compound  symmetry  functional  calculated band gap [eV]  lab value
monoclinic BiO2  C2/c, #15  HSE06+D3  2.58  optical gap = 2.0 eV (at an unstated temperature)